Ti (R-3m) (+0.8% uniaxial strain along [1-100]) was studied in PBEsol, where its V/N equals 16.7 Å3/atom. As measured, unstrained Ti (P63/mmc) has a volume of 17.66 Å³/atom (diffraction).

B2 MnRh was studied in PBEsol, where its V/N equals 13.3 Å3/atom. Experimentally, it has a volume of 14.20 Å³/atom (diffraction).

triclinic C20H20AsF6O4S12 (P-1) (pressure: 1 GPa) was studied in r²SCAN+D3(BJ), where its V/N equals 11.1 Å3/atom. Experimentally, C20H20AsF6O4S12 (P-1) at ambient pressure has a volume of 12.47 Å³/atom (293 K, diffraction).

Within PBEsol, orthorhombic MgO5V2 (Cmcm) is found to have a V/N of 12.6 Å3/atom.

Within HISS, MnCo2B4 (Immm) (remark: doubtful) is found to have a V/N of 7.7 Å3/atom.

Within r²SCAN, orthorhombic STe2Zn3 (C222) is found to have a V/N of 23.1 Å3/atom.

triclinic CH7Ga3O (P-1) ((010)-plane biaxial strain: -3.6%) was studied in rVV10, where its V/N equals 14.4 Å3/atom.

CSi5 (R32) (-1% biaxial strain in the (0001) plane) was studied in Tersoff (force field), where its V/N equals 15.6 Å3/atom.

Within PBEsol, orthorhombic Ag4CaMgS8Si2 (Amm2) is found to have a V/N of 21.8 Å3/atom.

Within r²SCAN, Sr3NiN2O (P4/mmm) (+0.75% biaxial strain in the (001) plane) is found to have a V/N of 18.2 Å3/atom.

Within HSE06, trigonal CGe3Sn4 (P3m1) is found to have a V/N of 25.3 Å3/atom.

tetragonal ordered Ta0.75Nb0.25Ru (I4/mmm) (ε_[110] = -0.8%, uniaxial) was studied in r²SCAN, where its V/N equals 15.8 Å3/atom.

Within r²SCAN, tetragonal B2Co2Mg (I4/mmm) is found to have a V/N of 9.6 Å3/atom.

tetragonal Be3Hg2S3Te2 (I-4m2) was studied in PET-MAD-S 1.6 (machine-learned potential), where its V/N equals 21.7 Å3/atom.

LiO (Fm-3m) was studied in SevenNet-l3i5 (machine-learned potential), where its V/N equals 8.4 Å3/atom. When LiO (P63/mmc) is measured, the volume is 8.47 Å³/atom (diffraction).

monoclinic Br4Cl2LuY (C2) ((001)-plane biaxial strain: +0.75%) was studied in HSE06+D3, where its V/N equals 35.4 Å3/atom.

Mg4La2PtLi (Amm2) was studied in AM05, where its V/N equals 23.9 Å3/atom.

Within PBEsol, orthorhombic MoSi4Ti3 (Pmmm) ((001)-plane biaxial strain: +1.5%) is found to have a V/N of 14.3 Å3/atom.

Within PBEsol, rhombohedral ordered Hf0.75Ti0.25Fe2 (R3m) ((10-10)-plane biaxial strain: -1.5%) (remark: doubtful) is found to have a V/N of 13.0 Å3/atom.

Within r²SCAN, monoclinic Cu2InTe4Y (P2/m) is found to have a V/N of 28.2 Å3/atom.

Within r²SCAN+rVV10, C6N6O3 (P21) (+1.5% biaxial strain in the (001) plane) is found to have a V/N of 12.7 Å3/atom.

Ca3Ni2In7 (Cmmm) was studied in PBE, where its V/N equals 24.7 Å3/atom.

Within PBEsol, tetragonal Al2CuYZn (I4mm) is found to have a V/N of 17.4 Å3/atom.

tetragonal AlMo6Nb (P4/mmm) ((001)-plane biaxial strain: +1.5%) was studied in PBEsol, where its V/N equals 15.7 Å3/atom.

tetragonal CoInRhTi (I-4m2) was studied in PBEsol, where its V/N equals 14.5 Å3/atom.

monoclinic C16H8F2N2Te2 (P21/c) was studied in rVV10, where its V/N equals 12.1 Å3/atom.

Sc3Zr3MnSb2 (P-62m) was studied in PET-OMat-S (machine-learned potential), where its V/N equals 22.0 Å3/atom.

tetragonal Au6TiZn (P4/mmm) was studied in LDA, where its V/N equals 16.2 Å3/atom.

CdIn2Se4 (P-42m) was studied in r²SCAN, where its V/N equals 29.2 Å3/atom.

monoclinic Co3CuPt2 (C2/m) ((001)-plane biaxial strain: -2.25%) was studied in r²SCAN, where its V/N equals 12.4 Å3/atom.

Within HSE06, B2 RuTi (ε_[111] = -0.5%, uniaxial) is found to have a V/N of 14.2 Å3/atom. Experiment gives unstrained RuTi (Pm-3m) a volume of 14.42 Å³/atom (diffraction).

Within TPSS, monoclinic Hf2K2O5 (C2/m) is found to have a V/N of 18.6 Å3/atom.